Computed values

CuYFrS3 (Cmcm) was studied in HSE06, where its calculated E_g^dir equals 1.13 eV.
Ac2NdCs3Se6 (C2/m) was studied in HSE06 (remark: 4f levels left out), where its calculated E_g^dir equals 3.18 eV, its calculated E_gap with SO coupling equals 2.83 eV and its calculated lowest direct bandgap including spin-orbit interaction equals 3.04 eV.
MgTeCl6 (C2/m) was studied in HSE06, where its calculated E_g^dir equals 3.69 eV, its calculated E_gap with SO coupling equals 3.10 eV and its calculated lowest direct bandgap including spin-orbit interaction equals 3.36 eV.
Within HSE06, Rb2MgNp2S6 (C2/m) is found to have a calculated E_g^dir of 2.58 eV.
Measurements on Ba3In2O6 (I4/mmm) find a band gap of 2.8 eV (tetragonal, powder). Within GW (G0W0@r2SCAN), Ba3In2O6 (I4/mmm) is found to have a calculated E_g^dir of 3.11 eV, a quasiparticle renormalization factor Z at the VBM of 0.76, a quasiparticle renormalization factor Z at the CBM of 0.82, a calculated E_gap with SO coupling of 2.51 eV and a calculated lowest direct bandgap including spin-orbit interaction of 3.08 eV.
C2H5Cl (P21/c) was studied in HSE06, where its calculated E_g^dir equals 7.22 eV and its calculated E_gap with SO coupling equals 7.18 eV.
WTl2OCl5 (I4mm) was studied in HSE06, where its calculated E_g^dir equals 2.63 eV.
C11H9F2NO2 (P-1) was studied in HSE06, where its calculated E_g^dir equals 3.54 eV and its calculated E_gap with SO coupling equals 3.48 eV.